Simulation summary

Compound & Symmetry & Case & Functional & Remark & Mean atomic volume [Å³ per atom] & experimental value \\
\hline
ordered InP0.75As0.25 & Amm2, orthorhombic & - & PBE & - & 27.2 & - \\
Ge3SSe2 & P-3m1 & at 3 GPa & MACE-MPA-0 (machine-learned potential) & - & 20.9 & - \\
hcp Ni & P63/mmc, hexagonal & - & PBE & - & 10.9 & Ni (Fm-3m): volume = 10.94 Å³/atom (293 K, diffraction) \\
Pd3Cu & Cmmm & - & MEAM (force field) & - & 13.8 & - \\
Sc2In2As3N & I4/mmm & - & PBEsol+SOC & - & 19.4 & - \\
Au2PbS3 & Cc & +1% uniaxial strain along [010] & PET-OMat-S (machine-learned potential) & doubtful & 35.4 & - \\
Zn2GaIn3O8 & R-3m & +2.4% biaxial strain in the (0001) plane & r2SCAN & - & 12.5 & - \\
Cu & Fm-3m, cubic & (001)-plane biaxial strain: -0.8% & PBEsol & - & 11.3 & unstrained Cu (Fm-3m): volume = 11.50 Å³/atom (diffraction) \\
Ti3TaSi2Ge2 & Pmmm, orthorhombic & +3% uniaxial deformation along [010] & PBE & - & 16.0 & - \\
Al2GaP3 & C222, orthorhombic & - & GFN1-xTB (tight binding) & - & 21.8 & - \\
HgZnTe2 & P3m1 & - & rev-vdW-DF2 & - & 33.2 & - \\
zinc-blende BAs & - & (001)-plane biaxial strain: -1.6% & GFN1-xTB (tight binding) & - & 12.8 & unstrained BAs (F-43m): volume = 13.63 Å³/atom (diffraction) \\
In2CaSi2 & P4mm, tetragonal & - & r2SCAN & - & 27.9 & - \\
ordered GaTe0.5S0.5 & P4/mmm, tetragonal & under 1 GPa pressure & PBEsol & - & 20.9 & - \\
CuSbPCl & P3m1, trigonal & - & MACE-MPA-0+D3(BJ) (machine-learned potential) & - & 19.6 & - \\
Ti & P6/mmm, hexagonal & - & PBEsol & - & 16.5 & Ti (P63/mmc): volume = 17.64 Å³/atom (diffraction) \\
ordered Ge0.5Si0.5O2 & P-421m, tetragonal & - & MACE-MPA-0 (machine-learned potential) & - & 8.9 & - \\
ordered PdGe0.25Si0.75 & Pm, monoclinic & - & PBE & - & 15.4 & - \\
auricupride (Cu3Au) & - & +1% uniaxial deformation along [001] & EAM (force field) & - & 13.0 & unstrained Cu3Au (Pm-3m): volume = 13.08 Å³/atom (diffraction) \\
ordered Mg0.5Zn0.5GeO3 & R3, rhombohedral & (0001)-plane biaxial strain: +1% & MACE-MPA-0 (machine-learned potential) & - & 10.4 & - \\
ordered GaSe0.5S0.5 & P63mc, hexagonal & - & r2SCAN+D3(BJ) & - & 23.0 & - \\
ordered GeSe0.4Te0.6 & R-3m, rhombohedral & under 1 GPa pressure & PET-OMat-S (machine-learned potential) & - & 24.8 & - \\
AlB3As4 & P-6m2, hexagonal & - & LDA & - & 19.6 & - \\
Ti2Sn & P63/mmc & - & PBEsol & - & 17.7 & volume = 17.81 Å³/atom (diffraction) \\